DFT results

corundum-type indium(III) oxide (space group No. 167) by HSE06 => formation energy -1.65 eV per atom; vs experimental value: formation enthalpy -925.92 kJ/mol (α, 298 K)
trigonal In2NP (space group No. 156), Te-for-P substitution (TeP) (site 1 of 2), 1 in 8 by BEEF-vdW => substitution energy 0.39 eV
monoclinic TaPtTe5 (space group No. 11), neutral vacant Ta site (VTa), 28-atom cell by r²SCAN => density of states within about 0.4 eV of the Fermi level 0.335 states/eV per atom
(100)-oriented monoclinic RhPt8Pd2 surface (space group No. 12), 13.6 Å film by HSE06 => work function 5.05 eV
(100)-oriented orthorhombic RhPtGe2 surface (space group No. 31), 9.1 Å film by PBEsol => surface energy 1.75 J/m²
monoclinic CaLa2Ni4Ga2 (space group No. 12) by SOGGA => density of states within about 0.4 eV of the Fermi level 0.676 states/eV per atom
trigonal Cs2LiCrBr6 (space group No. 164) by SevenNet-0 (machine-learned potential) (remark: without LO-TO splitting) => highest zone-center phonon 280 cm⁻¹
orthorhombic TaNbWAl9 (space group No. 42), Si-for-Al substitution (SiAl) (next to 8 Al, 2 Nb, 1 Ta and 1 W), 1 in 27 by r²SCAN-L => density of states within about 0.4 eV of the Fermi level 0.352 states/eV per atom
NpPt (space group Cmcm), (010) surface, 5.1 Å film by r²SCAN (remark: doubtful: the cells may be in different spin or electronic states, so their differences needn't come from the stated change) => density of states within about 0.2 eV of the Fermi level 1.128 states/eV per atom, spin polarisation near the Fermi level 58.77 %, largest spin moment on one atom 4.051 μB
Pb8S2Te5Se (space group P2/m) by r²SCAN (remark: doubtful) => electron effective mass 0.15 electron masses
triclinic Sn3Ge2S5Se5 (space group No. 1), Te-for-S substitution (TeS) (site 2 of 5), 1 in 10 by r²SCAN+rVV10 (remark: doubtful: it includes the strain energy of another functional's geometry) => substitution energy 0.79 eV
(001)-oriented tetragonal Np2Se5 surface (space group No. 137), 15.5 Å film by rVV10 => work function 4.47 eV
tetragonal LaCu4P3 (space group No. 123), As-for-P substitution (AsP) (4-fold site), 1 in 12 by HSE06 (remark: doubtful: it includes the strain energy of another functional's geometry) => substitution energy 0.06 eV
orthorhombic Nb5Sn (space group No. 65) by r²SCAN => lattice constant a 4.624 Å, lattice constant b 13.79 Å, lattice constant c 3.484 Å, density 8.715 g/cm³, mean distance to the nearest neighbour 2.845 Å, shortest distance between two atoms 2.827 Å
(110)-oriented tetragonal Ba5AuAg4 surface (space group No. 123), 8.5 Å film by HISS => density of states within about 0.2 eV of the Fermi level 0.825 states/eV per atom
monoclinic SrSb2 (space group No. 11), La-for-Sr substitution (LaSr), 1 in 8 by HSE06 (remark: doubtful: it includes the strain energy of another functional's geometry) => substitution energy -0.33 eV
Mg3Zn5S5Se3 (space group P3m1), neutral Zn vacancy (site 1 of 5), 64-atom cell, from the pure elements by r²SCAN (remark: doubtful) => formation energy 3.68 eV
triclinic Mg3Cd4S4Se3 (space group No. 1), neutral vacant S site (VS) (next to 1 Cd and 3 Mg), 28-atom cell by HSE06 => mean outward shift of the defect site's first shell of neighbours -0.167 Å, largest shift of a host atom 0.843 Å
(0001)-oriented rhombohedral Au3In3Sb surface (space group No. 148), 11.2 Å film by r²SCAN (remark: doubtful) => density of states within about 0.2 eV of the Fermi level 0.365 states/eV per atom
Ti8C2N (space group C2/m) by LDA (VWN) => density of states within about 0.4 eV of the Fermi level 0.945 states/eV per atom
BSF (space group P21/m), Se substituting for S, 1 in 16 by N12 (remark: doubtful: it includes the strain energy of another functional's geometry) => substitution energy 0.52 eV
MgPd3In3 (space group R-3m), Ag substituting for In, 1 in 12 by HSE06 (remark: doubtful: it includes the strain energy of another functional's geometry) => substitution energy 0.48 eV
trigonal Ba3Fe2SnO9 (space group No. 164) by PBEsol => bulk modulus 154 GPa
monoclinic Ba3Cu2Si4 (space group No. 12) by r²SCAN => formation energy -0.42 eV per atom
Sr2Sn, (001) slab, about 10 Å thick, with Ba for the outermost Sr by PBEsol => ionization energy 2.36 eV
(10-10)-oriented trigonal Hf2ZrC2N surface (space group No. 164), 11.3 Å film by PBEsol => surface energy 4.07 J/m²
scandium arsenide, (001) slab, about 14 Å thick by PBEsol => lattice constant a 3.826 Å, mean distance to the nearest neighbour 2.671 Å, height between the outermost atoms 11.02 Å
hexagonal Ba3As2P (space group No. 189), neutral vacant P site (VP), 36-atom cell by MS-B86bl => calculated widest gap near the Fermi level 0.667 eV, calculated gap between filled and empty levels 0.000 eV
BaRhIn2, (001) slab, about 8 Å thick, with Ga for the outermost In by PBEsol => work function 3.60 eV
monoclinic vanadium ditelluride, freestanding sheet, 2 layers by rVV10 (remark: doubtful) => density of states within about 0.2 eV of the Fermi level 0.715 states/eV per atom, spin polarisation near the Fermi level -10.91 %, largest spin moment on one atom 0.926 μB
YNbO4 (space group P2/c), (010) surface, 16.2 Å film by PBEsol => electron affinity 4.00 eV
double perovskite strontium copper tungstate by r²SCAN => lattice constant a 5.391 Å, lattice constant c 8.544 Å, density 6.937 g/cm³, mean distance to the nearest neighbour 2.066 Å, shortest distance between two atoms 1.916 Å; vs experimental value: a = 5.417, c = 8.398 Å (diffraction)